Calculated properties

Hf$_{2}$ZrNbO$_{8}$ (Pmm2); PET-OMat-S (machine-learned potential); cell volume per atom: 11.2 Å³/atom
perovskite lanthanum scandate, +2.4% (001) biaxial strain; PBE; cell volume per atom: 13.9 Å³/atom; vs experimental value: unstrained LaScO3 (Pnma): volume = 13.31 Å³/atom (diffraction)